## Na₆PBi (P6̄m2), biaxially strained by +2.25% in the (0001) plane
PBEsol results
E_strain: 3.892 meV per atom
average of the two in-plane principal stresses (tension taken as positive): 1.182 GPa

## PbTaNb2O6 (Amm2)
LDA results
remark: doubtful
D(E) averaged from about 0.2 eV below to about 0.2 eV above E_F: 0.329 states/eV per atom

## Y₄Bi₂NbSbS₁₄ (C2/m)
PBE results
average S-site bond length (first coordination sphere): 2.663 Å

## defect stannite zinc thiogallate
PET-OMAD-S+D3(BJ) (machine-learned potential) results
V/N: 19.4 A^3/atom

## Ag₂Sn₃ (P3̄m1), -2% axial strain in the [112̄0] direction
PBE results
a-axis lattice constant: 4.685 Å
c: 6.736 Å
ρ: 7.539 g/cm3
nearest-neighbor distance averaged over all atoms: 2.907 Å
shortest Sn nearest-neighbour distance: 2.890 Å
longest Sn–neighbour distance in the first coordination sphere: 3.682 Å

## Al₄PAs₃ (Pmm2)
HSE06@PBE results
calculated electronic band gap: 1.97 eV

## Sn₃SiO₈ (Cmmm), +3% axial strain in the [001] direction
PBE results
remark: doubtful
static dielectric constant: 14.6

## PbSn4S5 (I4/mmm)
r2SCAN results
V/N: 25.1 A^3/atom

## LaAgPb₅ (P4/mmm), biaxially strained by +0.75% in the (001) plane
PBEsol results
V/N: 28.8 A^3/atom

## indium monosulfide (InS), isolated sheet
PBE+D2 results
electron affinity χ: 4.66 eV

## wurtzite gallium(III) phosphide, biaxially strained by +1% in the (0001) plane
HSE06@PBE results
calculated direct band gap: 1.849 eV
expt.: GaP (P63mc): band gap = 2.19 eV (nanostructure, film, 10 K, photoluminescence excitation)

## cubic perovskite PZO
PBE+U results
V/N: 14.7 A^3/atom
expt.: PbZrO3 (Pbam): volume = 14.25 Å³/atom (300 K, diffraction)

## IrAu (Pm3̄m)
SCAN results
D(E) averaged from about 0.2 eV below to about 0.2 eV above E_F: 1.424 states/eV per atom
avg. Fermi velocity v_F: 3.995 10⁵ m/s
Drude plasma energy ħω_p averaged over directions: 7.859 eV
directionally averaged resistivity–mean free path product: 4.745 10⁻¹⁶ Ω m²

## antiperovskite Cr₃GaN
PBEsol results
V/N: 10.8 A^3/atom

## Ni3Au (Pm-3m)
WC results
ΔH_f: 0.14 eV atom⁻¹

## chalcopyrite magnesium silicon arsenide (I4̄2d)
PBEsol results
Debye temperature Θ_D from the average sound velocity: 319.5 K

## GaInPSb (Pmm2), biaxially strained by -1% in the (001) plane
PET-OMAD-S (machine-learned potential) results
lowest zone-center optical phonon frequency (negative if imaginary): 54.18 cm-1

## Ca₃In (Fm3̄m)
r2SCAN results
ΔH_f: -0.28 eV atom⁻¹

## copper cobaltite (CuCo₂O₄) (R3m)
PBEsol results
D(E) averaged from about 0.4 eV below to about 0.4 eV above E_F: 0.641 states/eV per atom
electron spin polarization in an energy window around E_F: -5.69 %
max. atomic spin moment m_s: 2.281 Bohr magnetons

## cadmium(II) iodide (CdI₂), isolated sheet
PBEsol+D3 results
conduction-band effective mass: 0.44 m₀

## PbCdS2 (Pmn21)
WC results
ΔH_f: -0.50 eV atom⁻¹

## NaBiS2 (R-3m)
PW91 results
calculated direct band gap: 1.578 eV
expt.: NaBiS2 (alloy, Fm-3m): band gap = 1.4 eV (nanostructure, optical absorption)

## VTiN₂ (P3̄m1)
r2SCAN results
D(E) averaged from about 0.2 eV below to about 0.2 eV above E_F: 0.337 states/eV per atom
avg. Fermi velocity v_F: 4.088 10⁵ m/s
electron spin polarization in an energy window around E_F: 13.74 %
max. atomic spin moment m_s: 1.028 Bohr magnetons

## In4GaAs3Sb2 (Cm)
PET-OMAD-S+D3(BJ) (machine-learned potential) results
remark: without LO-TO splitting
highest-frequency Γ mode without LO–TO splitting: 247 cm-1

## FeCo₃PdNi₃ (P4̄m2)
LDA results
D(E) averaged from about 0.2 eV below to about 0.2 eV above E_F: 1.157 states/eV per atom
electron spin polarization in an energy window around E_F: -64.67 %
max. atomic spin moment m_s: 2.510 Bohr magnetons

## Hg₃S₂Te (P3m1)
LDA results
lowest zone-center optical phonon frequency (negative if imaginary): 15.80 cm-1

## AgNbCl₆, isolated sheet
HSE06@PBE results
calculated electronic band gap: 3.02 eV

## BaSrHfTiO6 (F-43m), -2.4% biaxial strain in the (001) plane, other dimensions held
PBEsol results
average of the two in-plane principal stresses (tension taken as positive): -12.23 GPa

## ScGaN₂ (P4/mmm), -2.4% strain along the [100] axis, no transverse cell relaxation
HSE06 results
calculated electronic band gap: 0.58 eV

## SnSi₃O₈ (Pmm2)
HSE06 results
calculated electronic band gap: 5.00 eV

## AgCu₂Sn (Pmn2₁), biaxially strained by -1% in the (001) plane
PBEsol results
longest Cu–neighbour distance in the first coordination sphere: 3.037 Å
strain component in the direction normal to (001): 1.239 %

## WMoP2I2 (Pmc21), +2% uniaxial strain along [001]
rev-vdW-DF2 results
V/N: 22.4 A^3/atom